formula  symmetry  case  theory  computed bandgap energy [eV]  experiment
cubic GaSb (gallium antimonide)  No. 216  constrained to the GaBi lattice  HSE06 hybrid DFT  0.00  unstrained GaSb (cubic, F-43m): band gap 0.72 eV (300 K)
rhombohedral PtNi3Si4  No. 146  under biaxial strain of -1.5% in the (0001) plane  DFT (PBE)  0.00  -
Hg2SeTe  P3m1  -  mBJ  0.00  -
cubic perovskite BZO  -  under biaxial strain of +2% in the (111) plane  HSE06@PBE  4.70  unstrained BaZrO3 (cubic perovskite, Pm-3m): band gap 4.8 eV (powder, UV-visible spectroscopy)